Simulation summary

hexagonal hafnium nitride (No. 194) by LAK -> volume 12.2 Å³ per atom [expt.: HfN (Fm-3m): volume = 11.53 Å³/atom (diffraction)]
monoclinic ZrTa2W3C6 (No. 8) by PET-OMat-S (machine-learned potential) -> volume 11.1 Å³ per atom